Calculated properties

At the r2SCAN level, MgZn3S4 (P3m1) shows a calculated bandgap energy of 2.86 eV. Experimentally, Zn0.75Mg0.25S (alloy, P63mc) has a band gap of 3.95 eV (film, 300 K, optical transmission).
According to M05-2X, CdCN2 (R-3m) has a calculated bandgap energy of 6.32 eV.
At the r2SCAN level, CsClF6 (R-3, no. 148) (-0.8% biaxial strain in the (0001) plane) shows a calculated bandgap energy of 3.70 eV.
According to HSE06, Cs3TaO2S2 (Imm2, no. 44) (on the lattice of Cs3VO2S2) has a calculated bandgap energy of 4.23 eV.
According to TM, HfAl2 (P6/mmm, no. 191) (on the lattice of YAl2) has a calculated bandgap energy of 0.00 eV.
According to optB88-vdW, CdZn3O4 (P3m1, no. 156) has a calculated bandgap energy of 0.22 eV. Experiment gives CdZn3O4 (alloy, P63mc) a band gap of 2.46 eV (film, near-band-edge luminescence).
According to HSE06, CdI2-type germanium ditelluride has a calculated bandgap energy of 0.00 eV. As measured, GeTe2 (cubic) has an optical gap of 0.7 eV (film, annealed at 200 °C, crystallised, some Te-Te bonds, Tauc plot).
According to HSE06, MgZn2O3 (I-4m2) (at 6 GPa) has a calculated bandgap energy of 3.16 eV. Experimentally, MgZn2O3 (alloy, P63mc) has a band gap of 3.99 eV (film, optical transmission).